1. Sc2S3 [Immm], on the lattice of Sc2Se3: r2SCAN meta-GGA (remark: without LO-TO splitting) highest phonon wavenumber at q = 0 (without LO–TO splitting) 300 cm⁻¹
2. Cs3SO4H [P-43m], on the lattice of Cs3SO4F: HSE06 hybrid DFT (remark: without LO-TO splitting) highest phonon wavenumber at q = 0 (without LO–TO splitting) 1108 cm⁻¹
3. Y2AlGaN4 [C2/m, monoclinic]: r2SCAN meta-GGA (remark: without LO-TO splitting) highest phonon wavenumber at q = 0 (without LO–TO splitting) 624 cm⁻¹
4. Sr3Ti2ZrO9 [P-3m1, trigonal], (0001)-plane biaxial strain: -1.2%: r2SCAN meta-GGA (remark: without LO-TO splitting) highest phonon wavenumber at q = 0 (without LO–TO splitting) 873 cm⁻¹
5. HfZr4Cu [P4/mmm, tetragonal]: HSE06 hybrid DFT (remark: without LO-TO splitting) highest phonon wavenumber at q = 0 (without LO–TO splitting) 192 cm⁻¹
6. chalcopyrite CdSnP2 [I-42d, tetragonal], strained +6.75% in shear between [001] and [100]: DFT (PBEsol) (remark: without LO-TO splitting) highest phonon wavenumber at q = 0 (without LO–TO splitting) 341 cm⁻¹
7. Nb2As [I4/mmm, tetragonal]: PET-OMat-S (machine-learned potential) (remark: without LO-TO splitting) highest phonon wavenumber at q = 0 (without LO–TO splitting) 282 cm⁻¹
8. Pb2CdS3 [P-3m1, trigonal]: DFT-LDA (remark: without LO-TO splitting) highest phonon wavenumber at q = 0 (without LO–TO splitting) 248 cm⁻¹
9. HfZrS2Se2 [Cm, monoclinic]: optB88-vdW (remark: without LO-TO splitting) highest phonon wavenumber at q = 0 (without LO–TO splitting) 305 cm⁻¹
10. Sc2MnAuC [P4/mmm, tetragonal], at a pressure of 2 GPa: MACE-MPA-0 (machine-learned potential) (remark: not the ground state; without LO-TO splitting) highest phonon wavenumber at q = 0 (without LO–TO splitting) 583 cm⁻¹
11. CsLaIn2I6 [R3, rhombohedral], (0001)-plane biaxial strain: +1.6%, cell clamped out of plane: r2SCAN meta-GGA (remark: without LO-TO splitting) highest phonon wavenumber at q = 0 (without LO–TO splitting) 124 cm⁻¹
12. Sr2PtH4 [I4/mmm, tetragonal]: r2SCAN meta-GGA (remark: without LO-TO splitting) highest phonon wavenumber at q = 0 (without LO–TO splitting) 2063 cm⁻¹
13. Ba2O2Te [C2/m, monoclinic]: MACE-MPA-0 (machine-learned potential) (remark: without LO-TO splitting) highest phonon wavenumber at q = 0 (without LO–TO splitting) 887 cm⁻¹
14. Cu2NiPbO4 [P2/m, monoclinic], in the unit cell of Cu2NiSnO4: PET-OMat-S (machine-learned potential) (remark: without LO-TO splitting) highest phonon wavenumber at q = 0 (without LO–TO splitting) 698 cm⁻¹
15. NiAg5 [Cmmm], +1.5% biaxial strain in the (001) plane, other dimensions held: EAM (force field) (remark: without LO-TO splitting) highest phonon wavenumber at q = 0 (without LO–TO splitting) 174 cm⁻¹
16. KSr2O6I [R-3], -1.5% biaxial strain in the (11-20) plane: r2SCAN meta-GGA (remark: without LO-TO splitting) highest phonon wavenumber at q = 0 (without LO–TO splitting) 723 cm⁻¹
17. SrNi3 [R-3m]: r2SCAN meta-GGA (remark: without LO-TO splitting) highest phonon wavenumber at q = 0 (without LO–TO splitting) 283 cm⁻¹
18. Cd3ZnSe3Te [Cm]: MACE-MPA-0 (machine-learned potential) (remark: without LO-TO splitting) highest phonon wavenumber at q = 0 (without LO–TO splitting) 175 cm⁻¹
19. Cl [Cmce, orthorhombic], at a pressure of 2 GPa: r²SCAN+D3(BJ) (remark: without LO-TO splitting) highest phonon wavenumber at q = 0 (without LO–TO splitting) 492 cm⁻¹; vs experimental value: Cl (Cmce) at ambient pressure: highest zone-centre phonon = 540 cm⁻¹ (15 K, Raman spectroscopy)
20. BaCaAu2Ag2 [P-3m1, trigonal]: r2SCAN meta-GGA (remark: without LO-TO splitting) highest phonon wavenumber at q = 0 (without LO–TO splitting) 177 cm⁻¹
21. KNa2POS3 [Cm, monoclinic]: DFT (PBEsol) (remark: without LO-TO splitting) highest phonon wavenumber at q = 0 (without LO–TO splitting) 1001 cm⁻¹
22. Mg2GeO4 [Fd-3m], +3% uniaxial strain along [001], other dimensions held: BLYP (remark: without LO-TO splitting) highest phonon wavenumber at q = 0 (without LO–TO splitting) 674 cm⁻¹; vs experimental value: unstrained Mg2GeO4 (Fd-3m): highest zone-centre phonon = 777 cm⁻¹ (powder, Raman)
23. N [C2221], at 1 GPa: vdW-DF3-opt1 (remark: without LO-TO splitting) highest phonon wavenumber at q = 0 (without LO–TO splitting) 2372 cm⁻¹; vs experimental value: N2 (Pa-3) at ambient pressure: highest zone-centre phonon = 2328 cm⁻¹ (Raman)
24. Si4GeSn3 [R3m, rhombohedral], (0001)-plane biaxial strain: +2%, cell clamped out of plane: r2SCAN meta-GGA (remark: without LO-TO splitting) highest phonon wavenumber at q = 0 (without LO–TO splitting) 449 cm⁻¹